formula	symmetry	case	method	remark	result	lab value
4H-SiC	-	-2.4% (0001) biaxial strain	r²SCAN	-	volume per atom 9.9 Å^3/atom	unstrained SiC (R3m): volume 10.36 Å³/atom (diffraction)
Cu₇Ni	Fm-3m	+1% (001) biaxial strain	PET-OMat-S (machine-learned potential)	-	total energy per atom referenced to zero strain 0.907 meV atom⁻¹; average in-plane stress (tensile positive) 1.221 GPa	-
LuYLa₂O₆	P3m1	+1.5% [11-20] uniaxial strain	revPBE	-	calculated smallest direct gap 3.562 eV	-
La2VAlO6	P4/mmm	-	PET-OMat-S (machine-learned potential)	-	lowest optical phonon frequency at Γ (imaginary shown as negative) 35.45 cm⁻¹	-
InTlN₂	Cm	-	PET-OMAD-S (machine-learned potential)	-	shear modulus (VRH average) 42.76 GPa; isotropic Young's modulus in the Voigt–Reuss–Hill (VRH) scheme 114.2 GPa; Hill-averaged Poisson ratio 0.335; isotropic aggregate VP 4.431 km/s; transverse elastic wave velocity in the polycrystal 2.208 km/s; Debye temperature from elastic constants 290.1 K	-
CuAgLi₄P₂	R3m	-	PET-MAD-S 1.6 (machine-learned potential)	-	volume per atom 13.1 Å^3/atom	-
WNCl	-	2D form	LDA	-	density of states within about 0.2 eV of the Fermi energy 0.446 states/eV per atom	-
Al₆Se₅S	Cm	-	LDA	-	hole eff. mass (directional harmonic avg.) 0.453 mₑ	-
Co₅CuSe₈	F-43m	-	GGA-PBE	-	density of states within about 0.4 eV of the Fermi energy 0.555 states/eV per atom	-
TiCu	Pm-3m	keeping the CuZr lattice	GGA-PBEsol	-	calculated energy gap 0.00 eV	-
Zr₂LaNaO₆	P4/mmm	under 4 GPa	r²SCAN	doubtful	hole eff. mass (directional harmonic avg.) 1.436 mₑ	-
TaAsO₅	Pnma	+3.6% shear, axes [100] and [001]	GGA-PBE	-	calculated energy gap 3.04 eV	-
Al₆Co₅Rh	P4/mmm	-	GGA-PBEsol	doubtful	density of states within about 0.4 eV of the Fermi energy 0.417 states/eV per atom	-
AlSc₃O₆	R3	-	HSE	-	calculated energy gap 6.29 eV	-
Bi₂Sb₂Se₃Te₃	Pm	-	PBE+D3(BJ)	-	minimum first-shell distance around Bi 2.865 Å; distance from Bi to its farthest first-shell neighbor 3.153 Å	-
LuScF₆	P2/m	-	GGA-PBEsol	-	volume per atom 12.8 Å^3/atom	-
PtSSe	-	2D form, +1% equibiaxial in-plane strain	GGA-PBEsol	doubtful	electron affinity (EA) 4.89 eV	-
Sn₇Si₅	C2	-	HSEsol	-	calculated smallest direct gap 0.836 eV	-
C	R-3m	+1% uniaxial deformation along [11-20], cell otherwise fixed	LDA	-	lowest optical phonon frequency at Γ (imaginary shown as negative) 19.13 cm⁻¹	-
MoSeTe	-	2D form	GGA-PBEsol	-	mean 2D Young's modulus 113.7 N/m	-
Ga2Al4SbAs5	P3m1	-	GGA-PBEsol	-	compression modulus 66 GPa	-
Si₂CGe	Cm	+1.2% (010) biaxial strain	GGA-PBEsol	-	distance from C to its farthest first-shell neighbor 2.126 Å; strain along the (010) plane normal -1.970 %	-
MoTiN₂	P6₃/mmc	-	GGA-PBEsol	-	E_form -1.17 eV atom⁻¹	-
Zn₃Cd₃S₅Se	P3m1	-	HSE06@PBE	-	calculated energy gap 2.23 eV	-
In₃Au₃Ti₂	Amm2	under 1.5 GPa	GGA-PBEsol	-	distance from In to its farthest first-shell neighbor 3.103 Å; (V − V0)/V0 -1.219 %	-
GeSi₃O₈	Pmmm	under 15 GPa	HSE06@PBE	-	calculated smallest direct gap 6.726 eV	-
WRuSi	P-62m	-	PET-OMat-S (machine-learned potential)	-	volume per atom 14.2 Å^3/atom	-
Al₄GaInAs₆	C222	+2.4% (001) biaxial strain	r²SCAN	-	electron band mass 0.10 mₑ	-
D023 Al₃Zr	I4/mmm	-	PET-OMAD-S (machine-learned potential)	-	volume per atom 17.0 Å^3/atom	volume 17.28 Å³/atom (diffraction)
WSO₆	P4/mmm	-	MACE-MPA-0 (machine-learned potential)	-	elastic stiffness constant C44 87.56 GPa; Hill-averaged Poisson ratio 0.234; isotropic aggregate VP 8.506 km/s; transverse elastic wave velocity in the polycrystal 5.013 km/s; Debye temperature from elastic constants 727.5 K	-
ZrPb₃F₁₀	Pmmm	-	GGA-PBE	-	calculated smallest direct gap 3.485 eV	-
Al₅Ni₂	R-3m	+0.8% (0001) biaxial strain	PET-OMat-S (machine-learned potential)	-	total energy per atom referenced to zero strain 1.153 meV atom⁻¹; average in-plane stress (tensile positive) 1.644 GPa	-